Computed values

Tersoff (force field) predicts that ordered Ge0.25Si0.75 [C2/m, #12] (P = 1 GPa) has a volume of 20.4 Å³ per atom.

PBEsol gives ZrAu2 [I4/mmm] a volume of 18.2 Å³ per atom.

MACE-MPA-0 (machine-learned potential) predicts that TaNb3S8 [P2/m] (-0.75% biaxial strain in the (001) plane) (remark: doubtful: it relaxed to a cell whose proportions differ from the given one's by over 8%) has a volume of 20.3 Å³ per atom.

PBE+D3 gives In3P2Sb [P3m1, #156] a volume of 28.7 Å³ per atom.

Experiment gives MoN (P63mc) a volume of 10.01 Å³/atom (diffraction). PBE+D3(BJ) predicts that MoN [I4/mmm] has a volume of 11.4 Å³ per atom.

PW91 gives Li3Ga [Fm-3m, #225] a volume of 16.2 Å³ per atom.

r²SCAN predicts that GeSi5 [P3m1] has a volume of 20.6 Å³ per atom.

PBE gives MgCdSn2O6 [Cm] (-2% uniaxial strain along [100]) a volume of 13.6 Å³ per atom.

PBEsol predicts that Eu3La3Ga2O10 [Fmm2, #42] has a volume of 14.1 Å³ per atom.

PBEsol gives Zn2Bi [P63/mmc, #194] a volume of 20.9 Å³ per atom.

r²SCAN+rVV10 predicts that Sr2ZrSnO6 [P4mm, #99] has a volume of 13.7 Å³ per atom.

PBEsol gives B5P3AsSb [R3m] (remark: doubtful: it relaxed to a cell whose proportions differ from the given one's by over 8%) a volume of 13.2 Å³ per atom.

MACE-MPA-0 (machine-learned potential) gives ErNi4In [F-43m, #216] a volume of 14.5 Å³ per atom.

PBEsol gives Dy2IrNi [Fm-3m, #225] ([001] axis strained uniaxially by +1%) a volume of 18.7 Å³ per atom.

PBE predicts that In2NTe [R-3m, #166] has a volume of 21.0 Å³ per atom.

PET-MAD-S 1.6 (machine-learned potential) gives YSc5N6 [Pmmm, #47] (+0.8% (001) biaxial strain) a volume of 12.0 Å³ per atom.

PBEsol gives Ga3N2Sb [P3m1, #156] a volume of 15.6 Å³ per atom.

MACE-MPA-0+D3(BJ) (machine-learned potential) predicts that AlInGa2O6 [R3] has a volume of 10.2 Å³ per atom.

PBEsol predicts that Sn3Sb4 [P63/m, #176] (P = 1.5 GPa) (remark: doubtful: the cell's symmetry or starting geometry may have kept it from a lower structure) has a volume of 27.3 Å³ per atom.

Measurements on unstrained Si3N4 (P63/m) find a volume of 10.39 Å³/atom (150 K, diffraction). MACE-MPA-0 (machine-learned potential) predicts that beta-Si3N4 (-2.4% (0001) biaxial strain) has a volume of 10.2 Å³ per atom.

PBEsol predicts that ordered InP0.875As0.125 [R3, #146] has a volume of 23.2 Å³ per atom.

PBE gives Sc2Au2Sn [P4/mbm, #127] a volume of 20.8 Å³ per atom.

AM05 predicts that HfTiV2O8 [Cmm2, #35] has a volume of 10.6 Å³ per atom.

PBE predicts that Sr3ZrTi2O9 [P4/mmm, #123] (+2.4% (001) biaxial strain) has a volume of 13.5 Å³ per atom.